Simulation summary

W₃MoSe₈ [Pmm2], +4.5% (010) biaxial strain by PET-OMAD-S+D3(BJ) (machine-learned potential) → cell volume per atom 20 Å³ per atom
TiGe [R3̄m] by rev-vdW-DF2 → N(E) within ~0.2 eV of EF 0.976 states/eV per atom, avg. Fermi velocity vF 3.721 10⁵ m/s
SbBN₂ [P6̄2m] by rev-vdW-DF2 → density 5.452 g/cm^3, mean distance to the closest neighbouring atom 1.678 Å, cell parameter a 5.437 Å, length of lattice vector c 5.730 Å, mean Sb-site bond distance (CN = 3) 2.167 Å
rhombohedral KNbO3 [R3m] by PBE → lowest Γ-point phonon frequency excluding acoustic modes (imaginary reported as negative) 173.7 cm-1, one-third of the trace of the high-frequency dielectric tensor 5.131, directionally averaged long-wavelength refractive index 2.265, refractive index difference ne − no -0.125; vs measured: KNbO3 (Amm2): electronic permittivity = 4.69, refractive index = 2.2 (single crystal, at 633 nm); KNbO3 (orthorhombic, Amm2): size of the birefringence = 0.1323 (single crystal, at 1064 nm)
InGaO3 [R3c], +1.6% biaxial strain in the (0001) plane, other dimensions held by PBE0 → computed electronic band gap 3.8 eV; vs measured: unstrained InGaO3 (β-Ga2O3 type, C2/m): band gap = 3.3 eV (approximate)
CoCu [P-6m2], -1.6% uniaxial strain along [11-20] by MEAM (force field) → cell volume per atom 12 Å³ per atom
Cu₄In₃GaO₈ [P2/m] by MACE-MPA-0 (machine-learned potential) (remark: without LO-TO splitting) → highest-frequency Γ mode without LO–TO splitting 650 cm-1
TiO₂ [P3₁21], under uniaxial strain of +1% in the [112̄0] direction by PBE0 → computed minimum direct band gap 5.917 eV; vs measured: unstrained TiO2 (anatase, I41/amd): smallest direct gap = 3.5 eV
GeIn₂S₂Te₂ [I4̄m2] by PET-MAD-S 1.6 (machine-learned potential) → lowest Γ-point phonon frequency excluding acoustic modes (imaginary reported as negative) -175.5 cm-1
Sn₃Si₄C₅Ge₂ [Cm], P = 1.5 GPa by r²SCAN → cell volume per atom 15 Å³ per atom
KLaGeO₄ [P4/nmm] by PBEsol → heat of formation -2.4 eV atom⁻¹
SbVC₂, ultrathin sheet by LDA+U (remark: doubtful) → conduction band minimum below the vacuum level 5.8 eV
Ta2O5 [Cmmm], -2% uniaxial strain along [010] by PBE (remark: without LO-TO splitting) → highest-frequency Γ mode without LO–TO splitting 869 cm-1
HfTiN₂ [P4/mmm] by PBEsol → N(E) within ~0.2 eV of EF 0.391 states/eV per atom, avg. Fermi velocity vF 7.655 10⁵ m/s
LaY₃O₆ [Cm], +1.6% uniaxial deformation along [001], cell otherwise fixed by PBEsol → mean distance to the closest neighbouring atom 2.262 Å, shortest center-to-vertex distance in the La coordination polyhedron 2.330 Å, longest La–neighbour distance in the first coordination sphere 2.796 Å
TaTi3Si4 [Pmmm], +1.6% uniaxial strain along [100] by LDA → N(E) within ~0.2 eV of EF 0.584 states/eV per atom, strain energy per atom 1.774 meV per atom, applied uniaxial stress (σ > 0 for tension) 2.432 GPa
Sn₃SSe₅ [P3m1], (0001) biaxial strain, ε∥ = +2%, ε⊥ = 0 by HSE06@PBE → computed minimum direct band gap 1.215 eV; vs measured: unstrained Sn3SSe5 (alloy, P-3m1): optical gap = 1.41 eV (300 K, piezoreflectance)
TiAl [Pnma] by PW91 → heat of formation -0.4 eV atom⁻¹; vs measured: TiAl (P4/mmm): formation enthalpy = -75 kJ/mol (298 K)
Li₂CS₃ [C2/m] by PBE → cell volume per atom 20 Å³ per atom
ZnCd₂S₂Se [P3m1] by PET-OMat-S (machine-learned potential) → heat of formation -0.7 eV atom⁻¹
TiTaCo₆ [P4/mmm] by PBE → cell parameter a 3.632 Å, length of lattice vector c 7.250 Å, density 10.11 g/cm^3, mean distance to the closest neighbouring atom 2.550 Å, shortest center-to-vertex distance in the Ti coordination polyhedron 2.544 Å, longest Ti–neighbour distance in the first coordination sphere 2.568 Å
GeC [R3̄m] by HSE06 → computed electronic band gap 1.6 eV
In₂Sn₂O₇ [Fd3̄m] by rev-vdW-DF2 → electron effective mass m* 0.14 m_e
chalcopyrite AgAlSe₂ [I4̄2d], -3% (110) biaxial strain by SCAN → computed electronic band gap 1.6 eV; vs measured: unstrained AgAlSe2 (I-42d): band gap = 2.7 eV (powder, diffuse reflectance)